Computed values

With r²SCAN+U, we obtain for MnTi2GeO6 (No. 146) a volume of 12 Å3/atom.

As measured, CaCO3 (R-3c) has a volume of 12.26 Å³/atom (diffraction). Calculations on calcium carbonate (No. 4) with DFT (r2SCAN) yield a volume of 12 Å3/atom.

With DFT (r2SCAN), we obtain for CrIr2Ag (No. 12) a volume of 14 Å3/atom.

With DFT (r2SCAN), we obtain for MgBePN3 (Cc) a volume of 9 Å3/atom.

With DFT (r2SCAN), we obtain for AlNb3O6 (No. 193) a volume of 11 Å3/atom.

Calculations on Bi2PdHfO6 (No. 46) with r²SCAN+rVV10 yield a volume of 15 Å3/atom.

With DFT (r2SCAN), we obtain for TaPd2Ge3 (No. 11) a volume of 16 Å3/atom.

Calculations on LuOsPd (No. 143) with DFT (r2SCAN) yield a volume of 18 Å3/atom.

Calculations on YGa4N5 (No. 160) with DFT (r2SCAN) yield a volume of 12 Å3/atom.

Calculations on AlSi2Bi (No. 160) with r²SCAN+rVV10 yield a volume of 26 Å3/atom.

With r²SCAN+rVV10, we obtain for CuPt-ordered Ga2SbAs (R3m) a volume of 25 Å3/atom.

With DFT (r2SCAN), we obtain for Sc4ZrN2 (No. 36) a volume of 17 Å3/atom.

Calculations on Ge5Se4S (No. 62) with r²SCAN+rVV10 yield a volume of 23 Å3/atom.

With r²SCAN+rVV10, we obtain for CuGe2Sb2 (No. 156) a volume of 26 Å3/atom.

Calculations on CaCuSnS2 (No. 6) with DFT (r2SCAN) yield a volume of 21 Å3/atom.

Calculations on Sn2IrO6 (No. 58) with r²SCAN+rVV10 yield a volume of 12 Å3/atom.